Calculations on Mg3Zn3S4Se2 (space group Cm) with WC (remark: doubtful: it relaxed to a cell whose proportions differ from the given one's by over 8%) yield an E_form of -1.07 eV/atom.
With PBE, we obtain for RhAuSn2 (space group P-3m1) a density of 10.48 g/cm³, a mean distance to the closest neighbouring atom of 2.737 Å, an a-axis length of 4.206 Å, a lattice constant c of 5.560 Å and a mean distance d_avg of the 8 nearest atoms from the Rh site of 2.737 Å.
With PW91, we obtain for ZrNbCN (space group P4mm) a mean density of states in a window of roughly ±0.4 eV centred on E_F of 0.386 states/eV per atom.
Calculations on W2MoGeSi5 (space group Cm) (-3% strain along [010], no Poisson relaxation) with PBE yield a mean density of states in a window of roughly ±0.2 eV centred on E_F of 0.105 states/eV per atom, a strain energy of 18.66 meV atom⁻¹ and a uniaxial normal stress (compression negative) of -14.72 GPa.
Calculations on zirconium(IV) silicate (ZrSiO4) (space group F-43m) with PBE yield a maximum zone-centre vibrational frequency of the computational cell of 1094 cm⁻¹.
With r²SCAN, we obtain for YAg2 intermetallic (space group I4/mmm) (remark: doubtful: it includes the strain energy of another functional's geometry) an E_form of -0.34 eV/atom. When it is measured, the formation enthalpy is -79.8 kJ/mol (high-temperature direct synthesis calorimetry).
Calculations on L12 Ni3Fe (space group Pm-3m) with PBE yield a mean density of states in a window of roughly ±0.2 eV centred on E_F of 0.735 states/eV per atom, an electron spin polarization in an energy window around E_F of -57.91 % and a largest single-site spin moment (m_max) of 2.864 Bohr magnetons. In the lab, it shows an ordered moment of 2.97 μB (Cu3Au type, for Fe, ordered, neutron diffraction).
With HSE06, we obtain for MgO (space group Fm-3m) (at 10 GPa) a calculated E_gap of 7.09 eV. Experimentally, MgO (Fm-3m) at ambient pressure has a band gap of 7.83 eV.
Calculations on lanthanum iron scandium oxide (La2FeScO6) (space group P4/mmm) with r²SCAN yield a magnetic moment per atom of 0.41 μ_B/atom.
Calculations on lithium palladium silicide (LiPdSi2) (space group Cmcm) with MACE-MPA-0 (machine-learned potential) (remark: doubtful: it relaxed to a cell whose proportions differ from the given one's by over 8%) yield a V/N of 16.2 Å³/atom.
Calculations on LiBiO3 (space group R-3c) with r²SCAN+D4 yield a calculated E_gap of 0.96 eV. Measurements on LiBiO3 (Pccn) find an optical gap of 1.8 eV (diffuse reflectance).
With r²SCAN, we obtain for tungsten molybdenum chromium carbide (W2MoCrC4) (space group Pmm2) (Pmm2-ordered, unlike-pair fraction 22%) an a-axis length of 2.881 Å, a unit-cell parameter b of 5.559 Å, a lattice constant c of 4.973 Å, a density of 11.76 g/cm³ and a mean distance to the closest neighbouring atom of 2.140 Å.
Calculations on ditantalum pentoxide (Ta2O5) (space group Pmmn) ((100) biaxial strain, ε = +1%) with PET-OMat-S (machine-learned potential) yield a strain energy of 2.920 meV atom⁻¹ and a direction-averaged in-plane stress σ_ip (positive for tension) of 3.187 GPa.
With PBEsol, we obtain for ZrHfO4 (space group P21/c) (remark: doubtful) an E_form of -3.48 eV/atom.
With MACE-MPA-0 (machine-learned potential), we obtain for Ti2PdZn intermetallic (space group P4/mmm) ((001) biaxial strain, ε = +2%) a V/N of 16.0 Å³/atom.
With PBE+D3(BJ), we obtain for vanadium tin sulfide (VSn3S8) (space group P2/m) (+1.5% strain along [100], no Poisson relaxation) a mean distance to the closest neighbouring atom of 2.495 Å, a shortest S nearest-neighbour distance of 2.376 Å and a d_max from S to its first coordination shell of 2.619 Å.
Calculations on HfPtSe2Te2 (space group Pm) (-4.5% biaxial strain in the (100) plane) with r²SCAN+rVV10 yield a mean density of states in a window of roughly ±0.2 eV centred on E_F of 0.290 states/eV per atom.
With r²SCAN+D3(BJ), we obtain for PtSTe (space group P3m1) (pressure: 0.5 GPa) a mean density of states in a window of roughly ±0.2 eV centred on E_F of 0.222 states/eV per atom and an average Fermi velocity of 4.606 10⁵ m/s.
With PBE+D3(BJ), we obtain for TiSn3S7Se (space group P3m1) (-1.6% uniaxial strain along [1-100]) an average Poisson strain of 0.397 %.
With HSE06@PBE, we obtain for Ca3Pb3Nb4S16 (space group C2/m) a calculated E_g (direct) of 2.569 eV.
With CHGNet 0.3.0 (machine-learned potential), we obtain for TiV2NbO8 (space group Cmmm) (-0.5% uniaxial strain along [100]) a V/N of 11.0 Å³/atom.
With PBE, we obtain for dibarium stannate (Ba2SnO4) (space group Pnma) an average electron effective mass of 0.40 m0.
With HSE06@PBE, we obtain for BaSr2Cl6 (space group P-6) a calculated E_gap of 5.90 eV.
Calculations on Co3Cu3Sn2 intermetallic (space group R-3m) with SevenNet-l3i5 (machine-learned potential) yield a lowest zone-center optical phonon frequency (negative if imaginary) of 25.96 cm⁻¹.
Calculations on zinc-blende SiSn with PBE yield a density of 4.363 g/cm³, a mean distance to the closest neighbouring atom of 2.628 Å, an a-axis length of 6.068 Å and a minimum Sn–neighbor distance d_min of 2.628 Å.
Calculations on LaCrZnAl3 intermetallic (space group Pmma) with PBE yield a largest single-site spin moment (m_max) of 2.200 Bohr magnetons.
With PW91, we obtain for Cd6SSe5 (space group C2/m) an E_form of -0.54 eV/atom.
With AM05, we obtain for rock-salt scandium monosulphide a calculated E_gap of 0.00 eV. When it is measured, the band gap is 0 eV (metallic, no gap).
Calculations on BaZnAsF (space group P4/nmm) (same cell size and shape as BaZnPF) with LAK yield an average electron effective mass of 0.24 m0.
With PBEsol0, we obtain for SbPbAsO6 (space group P312) a calculated E_g (direct) of 4.302 eV.
Calculations on SbBAs2 (space group P-3m1) with rev-vdW-DF2 yield a V/N of 19.6 Å³/atom.
Calculations on ZnF2 (space group Pbcn) with r²SCAN+D4 yield a V/N of 11.2 Å³/atom. Experimentally, ZnF2 (P42/mnm) has a volume of 11.56 Å³/atom (diffraction).